Simulation summary

Experimentally, PbSnO3 (Fd-3m) at ambient pressure has a volume of 15.39 Å³/atom (diffraction). Within DFT-PBE, cubic PbSnO3 (lead metastannate) (space group Pm-3m) (at 20 GPa) is found to have a V/N of 12.6 Å^3/atom. Within DFT-PBEsol, cubic Mg3SnO (space group Pm-3m) is found to have a V/N of 16.4 Å^3/atom. rhombohedral Ti5C2N3 (space group R-3m) was studied in DFT (LDA), where its E_f equals -1.76 eV/atom. Within DFT-PBEsol, diamond-cubic tin ((111) plane strained biaxially by +1%) is found to have an electronic density of states near the Fermi level (within about 0.2 eV) of 0.055 states/eV per atom. Within PBE+U, spinel MnIn2O4 ((001) plane strained biaxially by -0.75%) is found to have a maximum atom-resolved spin moment of 4.693 Bohr magnetons. Experiment gives MgS (Fm-3m) a static permittivity of 11 (rock salt). rock salt magnesium sulphide (space group Fm-3m) was studied in DFT-PBEsol, where its low-frequency dielectric constant equals 14.8. Within DFT-PBEsol, tetragonal La2MnTiO6 (space group P4/mmm) is found to have a density ρ of 6.835 g/cm³, a mean NN distance of 2.072 Å, a cell parameter a of 3.893 Å, a lattice constant c of 7.639 Å and a ⟨d_NN⟩ (Mn site, 6-fold coordination) of 1.929 Å. cubic InBi (indium bismuthide) (space group F-43m) was studied in DFT (LDA), where its density of states at the Fermi energy equals 0.086 states/eV per atom. monoclinic ordered Si0.25Ge1.75Mo (space group Pm) ((001) plane strained biaxially by +1%) was studied in DFT (r2SCAN), where its electronic density of states near the Fermi level (within about 0.4 eV) equals 0.120 states/eV per atom, its energy difference ΔE with respect to the unstrained lattice equals 3.433 meV atom⁻¹ and its average in-plane stress (tensile positive) equals 3.495 GPa. Within PET-MAD-S 1.6 (machine-learned potential), rhombohedral AuAlTe2 (space group R-3m) is found to have an E_f of -0.18 eV/atom. rhombohedral TiPS3 (space group R-3) ((0001) plane strained biaxially by +1%) was studied in DFT (LDA), where its electronic density of states near the Fermi level (within about 0.2 eV) equals 0.542 states/eV per atom, its electron spin polarization in an energy window around E_F equals 9.91 % and its maximum atom-resolved spin moment equals 0.359 Bohr magnetons. Within DFT-PBE, ZrTi3Si4 (space group Pm) (-2% uniaxial strain along [010]) is found to have a d_max from Ti to its first coordination shell of 2.893 Å and a mean lateral strain ε_lat of 0.617 %.